Crystal	Symmetry	Theory	Calculated bandgap [eV]	experiment
Hf4PbC3Bi	P2/m	DFT (r2SCAN)	0.00	-
Mg₃Sb₂	No. 164	r²SCANh	0.95	band gap 0.82 eV (α, 298 K)
In₂TiO₅	No. 63	hybrid DFT (HSE06)	4.20	-
AgS₂O₇	No. 15	hybrid DFT (HSE06)	2.20	-
Li2GdSiN3	C2/m	hybrid DFT (HSE06)	3.13	-
Li₂MgCdAl₂P₄	No. 82	hybrid DFT (HSE06)	2.19	-
HfNb3S6	P6322	DFT (r2SCAN)	0.00	-
high-temperature hexagonal BaAl₂O₄	-	hybrid DFT (HSE06)	5.64	BaAl2O4 (P63): band gap 5.8 eV (approximate)
Ge2MoN4	P-6m2	hybrid DFT (HSE06)	1.25	-
AgAlS₂	No. 26	r²SCAN+rVV10	2.21	AgAlS2 (I-42d): band gap 3.19 eV (the energy of the direct band-edge exciton, at 300 K, by thermoreflectance spectroscopy, on a single crystal)
Ca₂U₃O₄Cl₁₄	No. 2	r²SCAN+rVV10	1.83	-
CsTa8Si2Te8	P4/m	DFT (r2SCAN)	0.00	-
Gd₄V₃O₄Se₅	No. 166	hybrid DFT (HSE06)	2.58	-
InAlSe₃	No. 9	hybrid DFT (HSE06)	2.18	-
Mg4InSbTe4	Cmc21	hybrid DFT (HSE06)	2.23	-
FeCu₂Al₂	No. 139	DFT (r2SCAN)	0.00	-
Ba₂OTe	No. 129	hybrid DFT (HSE06)	2.65	optical gap 2.93 eV (for light polarised perpendicular to c, at an unstated temperature, by optical absorption, on a thin flake of a single crystal)
Ca6TiO8	Fm-3m	hybrid DFT (HSE06)	5.25	-
SbS2	C2/m	G0W0 with spin-orbit coupling	1.70	-
CsAu	No. 221	r²SCAN+rVV10	1.20	optical gap 2.6 eV (CsCl type, 298 K)
NiHfF₇	No. 19	hybrid DFT (HSE06)	3.17	-
CuTa12Mo11O48	C2	PBE0	1.97	-
LiAlTeSe	No. 33	HSE06+D3	3.54	-
CmGe₂₆Si₂₆P	No. 160	hybrid DFT (HSE06)	0.70	-